Computed values

crystal, symmetry, case, method, remark, calculated lowest direct bandgap [eV], measured
KLaSn2O6, P4/mmm, -, r²SCAN+rVV10, -, 2.773, -
SiCO4, #65, under 8 GPa, HSE06@PBE, -, 4.078, -
Zn4InAlO7, #194, -, DFT (LDA), -, 1.078, -
LaLuAl2O6, #121, +2.4% strain applied along the [001] axis, DFT-PBEsol, -, 3.568, -
PbZnSSe, #156, using the CdZnSSe cell parameters, vdW-DF2, -, 1.510, -
Cd2SeTe, Cm, "+2% biaxial strain in the (001) plane, other dimensions held", DFT-PBEsol, -, 0.275, -
α-quartz SiO2, -, +1% strain applied along the [11-20] axis, HSE06@PBE, -, 7.944, "unstrained SiO2 (P42/mnm): optical gap = 8.75 eV (single crystal, 290 K, optical absorption threshold)"
wurtzite AlP, #186, +2% strain applied along the [11-20] axis, DFT (r2SCAN), -, 2.708, "unstrained AlP (cubic, F-43m): smallest direct gap = 3.6 eV (4.2 K, at Γ point)"
chalcopyrite BeSiN2, #122, -, HSE06@PBE, -, 4.890, -
Y2InGaO6, P-6m2, at 8 GPa, HSEsol, -, 4.445, -
SrPbHf2O6, #25, (001) plane strained biaxially by +3%, PBE0@PBE, -, 5.133, -
Bi4Se3Te3, #10, -, r²SCAN+D3(BJ), -, 0.415, -
wurtzite MgTe, #186, -, WC, -, 2.250, "band gap = 3.49 eV (β, wurtzite, direct)"
Mg2ZnO3, #139, "(001) in-plane biaxial strain of +1.5%, no out-of-plane cell relaxation", hybrid DFT (HSE06), -, 4.877, -
HfO2, P42/nmc, at 5 GPa, HSE06@PBE, -, 6.559, HfO2 (phase not stated) at ambient pressure: smallest direct gap = 5.9 eV
Si5GeN8, #6, -3% strain applied along the [100] axis, GFN1-xTB (tight binding), -, 4.198, -
CdZnSSe, #25, -, HSE06@PBE, -, 1.760, "Cd0.5Zn0.5S0.5Se0.5 (wurtzite, P63mc): band gap = 2.43 eV (film, 300 K, optical transmission)"
cubic BaZrO3, #221, using the SrZrO3 cell parameters, GW (G0W0@LDA), -, 5.139, "unstrained BaZrO3 (cubic perovskite, Pm-3m): smallest direct gap = 4.86 eV (UV-visible transmittance)"
TiSiO4, #3, "uniaxial ε_[010] = -3.6%, ε_⊥ = 0", hybrid DFT (HSE06), -, 5.388, -
YScO3, #10, (001) plane strained biaxially by +1%, DFT-PBE, -, 3.955, -
K3TaO8, #121, (001) plane strained biaxially by -0.75%, HSE06@PBE, -, 5.777, -
NaBiS2, #166, -, PBE0, -, 2.928, "NaBiS2 (alloy, Fm-3m): band gap = 1.4 eV (nanostructure, optical absorption)"
MoSeTe, -, two-dimensional crystal, PBE+SOC, doubtful: the gap is so narrow that the bands may be crossed or inverted, 0.277, -
Mg2ZrTiO6, #107, under 5 GPa, DFT (LDA), -, 2.786, -